crystal  symmetry  system  functional  calculated band gap E_g [eV]  experiment
Ge1 Hf2 O8 Si1  No. 35  -  LAK  3.69  -
Ge1 S2 Se2 Sn1  -  atomically thin sheet  GGA-PBEsol  0.22  -
WSSe  P-3m1  -2.4% uniaxial strain along [1-100]  PBE0  1.94  WSSe (P3m1): optical gap 1.84 eV (film, 1 layer, photoluminescence band centre)
pyrite-type zinc diselenide  -  -3% uniaxial strain along [110]  HSE06@PBE  1.46  -
Au1 I1 Te1  No. 14  -  optB88-vdW  0.49  optical gap 0.9 eV (approximate value, spectral reflectance)
Al3 In1 O6  No. 146  -  GW (G0W0@PBE)  5.83  -
Cs2 N1 O6 P1  No. 6  -2% biaxial strain in the (100) plane  GGA-PBEsol  3.08  -
scheelite-type potassium pertechnetate  -  at 12 GPa  HSE06 hybrid DFT  4.43  -
dititanium nitride  No. 166  -  rev-vdW-DF2  0.00  -
diamond (carbon)  -  at 12 GPa  GW (G0W0@PBE)  5.46  C (diamond, Fd-3m) at ambient pressure: band gap 5.5 eV (298 K)
AlInGa2S6  R3  +1.5% uniaxial strain along [11-20]  GW (G0W0@PBEsol)  1.89  -
Al1 Li1 Nb2 O6  No. 25  -  HSE06 hybrid DFT  0.00  -
α-GaPO4  P3121  -  GGA-PBEsol  4.25  band gap 7.1 eV
cation-ordered wurtzite Zn3WN4  -  -2.4% biaxial strain in the (100) plane  GGA-PBEsol  2.64  unstrained Zn3WN4 (Pmn21): band gap 4.0 eV (powder, diffuse reflectance)
Ga2 S1 Se1  No. 156  -  HSE06@PBE  1.88  -
C1 Nb1 Si1 V1  No. 123  -  GGA-PBEsol  0.00  -